DFT results

1. SnZnTe2 (space group R3m): r²SCAN+rVV10 energy of formation -0.29 eV/atom
2. CaAgAl6 (space group P4/mmm): PBEsol energy of formation -0.13 eV/atom
3. WMo2Cr (space group #123): HSE06 (remark: doubtful: it includes the strain energy of another functional's geometry) energy of formation 0.32 eV/atom
4. RhAl3 (space group #63): PET-OMat-S (machine-learned potential) energy of formation -0.64 eV/atom
5. Hf2ZrNbN4 (space group #47): PBEsol energy of formation -1.72 eV/atom
6. HfZr5Ga3N3 (space group #8): PET-OMAD-S (machine-learned potential) energy of formation -1.26 eV/atom
7. Ni3Zn3Ge (space group R-3m): PET-OMat-S (machine-learned potential) energy of formation -0.20 eV/atom
8. Mg2LaSi2 (space group P4/mmm): PBEsol energy of formation -0.51 eV/atom
9. Sc2SiTe (space group #160): LDA energy of formation -0.95 eV/atom
10. yellow-phase cesium lead triiodide: MACE-MPA-0 (machine-learned potential) energy of formation -1.20 eV/atom; vs experiment: formation enthalpy -538.9 kJ/mol (solution calorimetry in DMSO)
11. IrRhZnAl (space group F-43m): PBEsol energy of formation -0.69 eV/atom
12. TaW2Ru2 (space group #139): BEEF-vdW energy of formation 0.10 eV/atom
13. YScAuAg (space group #99): HSE06 (remark: doubtful: it includes the strain energy of another functional's geometry) energy of formation -0.59 eV/atom
14. SrCuGe3 (space group #107): r2SCAN energy of formation -0.34 eV/atom
15. YIn2SbTe6 (space group #6): LDA energy of formation -0.50 eV/atom
16. Mg2AuAg (space group #225): PBEsol energy of formation -0.44 eV/atom
17. In3AlN2SbP (space group #8): optB88-vdW (remark: doubtful: it includes the strain energy of another functional's geometry) energy of formation -0.04 eV/atom
18. CsBiIn2Br6 (space group R3): PBEsol energy of formation -1.02 eV/atom
19. HfTaNiSi3 (space group #38): PBEsol energy of formation -0.52 eV/atom
20. Si5CGe4 (space group I-4m2): PBEsol energy of formation 0.20 eV/atom
21. HfZrN2Se (space group #12): r2SCAN energy of formation -1.88 eV/atom
22. Hf3S2Se3Te (space group Cm): rVV10 energy of formation -1.14 eV/atom
23. LiMgH3 (space group #161): RPA@r²SCAN energy of formation -0.35 eV/atom
24. RbNCO (space group #160): MACE-MPA-0 (machine-learned potential) energy of formation -1.10 eV/atom
25. MgCd2Hg2Te5 (space group R3m): AM05 energy of formation -0.39 eV/atom
26. Gd6TeO12 (space group #148): r2SCAN energy of formation -3.29 eV/atom
27. IrSnS (space group #14): PBEsol energy of formation -0.52 eV/atom
28. PtSeBr2 (space group #11): TPSS (remark: doubtful: it includes the strain energy of another functional's geometry) energy of formation -0.25 eV/atom
29. Na2K3Br5 (space group C2/m): PBEsol energy of formation -1.77 eV/atom
30. Sc3TiGa2Co6 (space group #71): PET-OMat-S (machine-learned potential) energy of formation -0.41 eV/atom
31. Ti3VMo2Ru2N4 (space group #5): optPBE-vdW energy of formation -0.72 eV/atom
32. PbRhF6 (space group #148): PBEsol energy of formation -1.84 eV/atom